DFT results

Crystal  Space group  System  Functional  Remark  Result  observed
CaTiMoO6  P312  +1% uniaxial strain along [0001]  AM05  -  computed band gap Eg 2.7 eV  -
InAg2Ni  P3m1, #156  P = 2 GPa  DFT (PBE)  -  computed band gap Eg 0.0 eV  -
stannite ZnCu2SiTe4  -  -  DFT (PBE)  doubtful: it includes the strain energy of another functional's geometry  enthalpy of formation -0.2 eV/atom  -
TaNbV3Mn  R3m  -  DFT (PBE)  -  electronic DOS in a window of about ±0.2 eV centered on the Fermi energy 0.498 states/eV per atom  -
Zr4SiC  Imma, #74  -  DFT (PBEsol)  -  electronic DOS in a window of about ±0.4 eV centered on the Fermi energy 0.655 states/eV per atom  -
wurtzite Si0.5Ge0.5  -  -  DFT (PBE)  -  volume 22 Å³/atom  -
CuSn5O6  P4mm  -1.2% biaxial strain in the (001) plane  DFT-LDA  -  volume 16 Å³/atom  -
Rh6ScC2S2  Pm, #6  -  PET-OMAD-S (machine-learned potential)  -  frequency of the lowest Γ-point optical mode (negative values denote imaginary frequencies) 18.91 cm^-1  -
zirconium monobromide  R-3m, #166  -  optB88-vdW  -  volume 25 Å³/atom  volume 24.86 Å³/atom (diffraction)
ordered CdSe0.375Te0.625  Pm, #6  -  DFT (r2SCAN)  -  d_min(Te–first shell) 2.796 Å; maximum first-shell bond length around tellurium 2.847 Å  -
ordered Mg0.75Hg0.25O  Cmmm, #65  -  MACE-MPA-0 (machine-learned potential)  -  frequency of the lowest Γ-point optical mode (negative values denote imaginary frequencies) 87.44 cm^-1  -
AuCsBr2Cl  Cm, #8  -  DFT (PBEsol)  -  d_min(Cs–first shell) 3.775 Å; maximum first-shell bond length around cesium 3.880 Å  -
TiHf3S3Se5  P3m1, #156  using the Hf3ZrS3Se5 cell parameters  PBE+D3(BJ)  -  average nearest-neighbor distance 2.589 Å; Ti-site bond length averaged over the 6 nearest neighbours 2.588 Å  -
PbGe2C  P3m1, #156  biaxially strained by -2% in the (0001) plane  rev-vdW-DF2  -  volume 20 Å³/atom  -
zinc-blende aluminum phosphide  F-43m, #216  -  DFT (PBE)  -  energy difference ΔE with respect to the wurtzite phase -4.03 meV per atom  -
gray tin (tin)  -  -  SevenNet-0 (machine-learned potential)  -  empirically predicted hardness HV 1.796 GPa; polycrystalline P-wave velocity 3.127 km s⁻¹; vt (polycrystal) 1.487 km s⁻¹; Debye temperature from elastic constants 149.9 K  Debye temperature 210 K (gray); Sn (I41/amd): Vickers hardness 0.05 GPa, longitudinal speed of sound 3.3 km/s (isotropic), transverse speed of sound 1.67 km/s (298 K)